DFT results

| crystal | symmetry | case | theory | remark | highest zone-center phonon frequency [cm⁻¹] | expt. |
|---|---|---|---|---|---|---|
| Sb2Te3 | R-3m | +1% biaxial strain in the (0001) plane | PET-OMat-S+D3(BJ) (machine-learned potential) | without LO-TO splitting | 156 | unstrained Sb2Te3 (rhombohedral, R-3m): highest zone-centre phonon = 165 cm⁻¹ (Raman spectroscopy) |
| Tl2SiBrI5 | I4mm | fixed Cs2SiBrI5 cell | MACE-MPA-0 (machine-learned potential) | without LO-TO splitting | 292 | - |